Task: estimate the EAM (force field) result for ω-zirconium [P6/mmm, #191].
Answer: elastic constant C44 13.10 GPa, Poisson's ratio (Hill average) 0.372, longitudinal speed of sound in a polycrystal 4.585 km/s, transverse speed of sound in a polycrystal 2.067 km/s and elastic Debye temperature 242.5 K
Experimentally, it has a Poisson's ratio of 0.311 (ultrasonic velocities), a longitudinal speed of sound of 4.996 km/s (polycrystal, ultrasonic interferometry at about 7-11 GPa), a transverse speed of sound of 2.616 km/s (polycrystal, ultrasonic interferometry at about 7-11 GPa) and a Debye temperature of 306.1 K (polycrystal, from elastic constants, from ultrasonic speeds at about 7-11 GPa).

Q: What does PBE+D3(BJ) give for Zn2AsI [R3m]?
A: The energy of formation is -0.31 eV per atom.

Task: estimate the PBE+U result for NaFeO2 (sodium ferrite) [C2/m, #12] (biaxial ε_∥ = +2%, (001) plane).
Answer: net moment 0.00 μB per atom
In experiments on unstrained NaFeO2 (R-3m), the saturation moment per atom is 1.25 μB (in a saturating field, pulsed-field magnetization to 25 T).

Task: estimate the LDA result for 2H-tungsten diselenide.
Answer: volume 19.5 Å³ per atom
In the lab, it shows a volume of 20.15 Å³/atom (diffraction).

Task: estimate the PBEsol result for ZnTe [P63mc] (+1.5% uniaxial strain along [11-20], other dimensions held).
Answer: mean distance to the nearest neighbour 2.629 Å, shortest distance from Te to its first shell of neighbours 2.627 Å and longest distance from Te to its first shell of neighbours 2.639 Å

Task: estimate the LDA (VWN) result for CeBiSe2Cl2 [P4mm].
Answer: density of states within about 0.2 eV of the Fermi level 1.566 states/eV per atom, spin polarisation near the Fermi level 89.18 % and largest spin moment on one atom 0.820 μB

Task: estimate the SevenNet-l3i5+D3(BJ) (machine-learned potential) result for In3GaTe2Se2 [P3m1, #156].
Answer: lowest optical phonon at the zone centre (negative if imaginary) 14.45 cm⁻¹

Q: What does PBEsol give for Li3As [Fm-3m] (remark: without LO-TO splitting)?
A: The top optical phonon is 384 cm⁻¹.

Q: What does SevenNet-0 (machine-learned potential) give for Nb2PbS [Imm2, #44]?
A: The energy of formation is -0.30 eV per atom.

Task: estimate the LDA result for AuAg9In2 [P4/mmm, #123] (biaxial ε_∥ = +2.4%, (100) plane).
Answer: calculated band gap 0.00 eV

Task: estimate the HSE06@PBE result for SiO2 [P6422] (-1.2% uniaxial strain along [1-100]).
Answer: calculated smallest direct gap 7.552 eV
When unstrained SiO2 (P42/mnm) is measured, the optical gap is 8.75 eV (single crystal, 290 K, optical absorption threshold).

Q: What does SevenNet-0+D3(BJ) (machine-learned potential) give for LuScSi2O7 [C2, #5] (at 2 GPa)?
A: The volume is 11.9 Å³ per atom.

Task: estimate the r2SCAN result for K2PbCuCl6 [Fm-3m, #225] (at 0.5 GPa).
Answer: volume 27.1 Å³ per atom

Task: estimate the PBE+D3(BJ) result for 3R-tantalum diselenide [R3m, #160].
Answer: volume 21.2 Å³ per atom
Experimentally, TaSe2 (P63/mmc) has a volume of 21.75 Å³/atom (diffraction).

Task: estimate the PBEsol result for Sr2NbTiO6 [P4/mmm, #123] (-2% uniaxial strain parallel to [001]).
Answer: volume 12.4 Å³ per atom

Q: What does AM05 give for Ni4GeSi3 [R3, #146] (biaxial ε_∥ = -2%, (0001) plane)?
A: The density of states within about 0.2 eV of the Fermi level is 0.401 states/eV per atom.

Q: What does MACE-MPA-0 (machine-learned potential) give for Ni3Al (trinickel aluminide) [Fm-3m, #225] (at 3 GPa)?
A: The volume is 11.2 Å³ per atom.

Q: What does LDA give for SnSi6C5Ge2 [R3m, #160]?
A: The density of states within about 0.4 eV of the Fermi level is 0.131 states/eV per atom.

Task: estimate the WC result for ZrSb2 (zirconium diantimonide) [Fddd, #70] (biaxial ε_∥ = -2.25%, (100) plane).
Answer: density of states within about 0.2 eV of the Fermi level 0.628 states/eV per atom

Q: What does PBE give for Li6F5Br [P2/m, #10] (at 4 GPa)?
A: The mean electron mass is 0.80 electron masses.

Task: estimate the r2SCAN result for VNbN2 [P321] (on the lattice of TaNbN2).
Answer: density of states within about 0.4 eV of the Fermi level 0.272 states/eV per atom

Q: What does r2SCAN give for Al3Ga3N4As2 [Amm2] (at 20 GPa)?
A: The density of states within about 0.4 eV of the Fermi level is 0.185 states/eV per atom.

Task: estimate the PW91 result for Ag3CuCl2Br2 [R-3m, #166] (remark: doubtful: it includes the strain energy of another functional's geometry).
Answer: energy of formation -0.37 eV per atom

Q: What does PET-OMAD-S (machine-learned potential) give for zinc-blende GaSb [F-43m]?
A: The shear modulus (Hill average) is 26.31 GPa, the Young's modulus (Hill average) is 66.75 GPa, the elastic constant C11 is 71.02 GPa, the elastic constant C12 is 36.55 GPa, the elastic constant C44 is 34.95 GPa and the Poisson's ratio (Hill average) is 0.268.
As measured, it has a shear modulus of 35.4 GPa (zincblende, isotropic polycrystal average), a Young's modulus of 76 GPa (cubic, 298 K), a C11 of 88.3 GPa (zincblende, 300 K), a C12 of 40.3 GPa (cubic), a C44 of 43.2 GPa (300 K) and a Poisson's ratio of 0.248 (isotropic average of measured elastic constants).